Computed values

| Compound | Space group | Case | Method | Volume per atom [Å3/atom] | observed |
|---|---|---|---|---|---|
| ordered Ba₀.₅Ca₀.₅Mg | P4/mmm | - | r2SCAN meta-GGA | 36 | - |
| Sc6Bi2SbS3 | C2/m | - | DFT (PBEsol) | 21 | - |
| PtK₂S₂ | Immm | - | DFT (PBEsol) | 24 | volume 23.82 Å³/atom (diffraction) |
| InCdAsS | R3m | -1.5% [0001] uniaxial strain | DFT (PBEsol) | 26 | - |
| Al₂B₃N₅ | R3m | -2.25% isotropic strain within the (0001) plane | r²SCAN+D3(BJ) | 7 | - |
| PdRbCsF₄ | Pmmm | - | r2SCAN meta-GGA | 23 | - |
| LaCuAl2Ga | I4mm | +3% biaxial strain in the (001) plane | PBEsol+D3(BJ) | 19 | - |
| Ti2InC | P63/mmc | -0.75% uniaxial strain along [0001] | r2SCAN meta-GGA | 15 | - |
| GaCd₂LiO₄ | I4̄2m | - | BLYP | 15 | - |
| GeAs₄STe₆ | P3̄m1 | - | r²SCAN+rVV10 | 27 | - |
| Ga₃P₂As | P3m1 | -1.5% isotropic strain within the (0001) plane | DFT (PBEsol) | 20 | - |
| ScTiRe4 | F-43m | - | DFT (PBEsol) | 16 | - |